First-principles data

G₀W₀@r2SCAN, with the vacuum from r2SCAN gives the (3-2-12) surface of Sr6YGa(BO3)6 (R-3) (remark: about 0.3 eV more on a face of like energy) a G0W0 electron affinity of 0.37 eV and an ionisation energy of the most stable surface (G₀W₀) of 8.02 eV.
G₀W₀@r2SCAN, with the vacuum from r2SCAN predicts that the (111) surface of Ca2HfO4 (Pbam) has a G0W0 electron affinity of 0.28 eV and an ionisation energy of the most stable surface (G₀W₀) of 6.57 eV.
G₀W₀@r2SCAN, with the vacuum from r2SCAN predicts that the (110) surface of zinc-blende BePo (F-43m) has a G0W0 electron affinity of 3.03 eV and an ionisation energy of the most stable surface (G₀W₀) of 5.70 eV.
band alignment in G0W0 (on r2SCAN's bands) gives the (100) face of Zn2BeO3 (Cmc2_1) (remark: from the mean of two faces 0.3 eV apart; about 0.6 eV less on a face of like energy) a G0W0 electron affinity of 3.70 eV.
band alignment in G0W0 (on r2SCAN's bands) gives the (110) face of zincblende aluminum phosphide (against: Si) a G0W0 electron affinity of 4.09 eV, a G0W0 barrier height Φ_e for electrons coming from the silicon conduction band of 0.53 eV, a VBO relative to Si (G0W0, positive for a VBM below that of Si) of 0.79 eV and a lower of the G0W0 electron and hole injection barriers from silicon of 0.53 eV.
band alignment in G0W0 (on r2SCAN's bands) gives the (100) face of cubic barium zirconate (remark: from the mean of two faces 1.6 eV apart) a G0W0 electron affinity of 0.69 eV.
G₀W₀@r2SCAN, with the vacuum from r2SCAN predicts that the (010) face of CaH(BH4) (Pmn2_1) (remark: a learned potential puts a cut that couldn't be used 0.91 J/m² lower) has a G0W0 electron affinity of 1.89 eV and an ionisation energy of the most stable surface (G₀W₀) of 8.13 eV.
G₀W₀@r2SCAN, with the vacuum from r2SCAN gives the (010) face of hydrazine bisborane (Pc) a G0W0 electron affinity of -1.33 eV and an ionisation energy of the most stable surface (G₀W₀) of 8.34 eV.
G₀W₀@r2SCAN, with the vacuum from r2SCAN gives the (110) surface of zinc-blende GeSi (F-43m) a G0W0 electron affinity of 4.35 eV and an ionisation energy of the most stable surface (G₀W₀) of 5.60 eV.
G₀W₀@r2SCAN, with the vacuum from r2SCAN predicts that the (111) face of Ca2TiO4 (Pbam) (remark: the crystal distorts in a learned potential) has a G0W0 electron affinity of 1.07 eV and an ionisation energy of the most stable surface (G₀W₀) of 5.93 eV.
G₀W₀@r2SCAN, with the vacuum from r2SCAN gives the (111) face of LaMgH5 (Cmcm) a G0W0 electron affinity of 2.62 eV and an ionisation energy of the most stable surface (G₀W₀) of 5.68 eV.
band alignment in G0W0 (on r2SCAN's bands) gives the (110) face of cubic strontium titanate (Pm-3m) a G0W0 electron affinity of 3.63 eV. When SrTiO3 (perovskite, Pm-3m) is measured, the electron affinity is 4.1 eV (single crystal).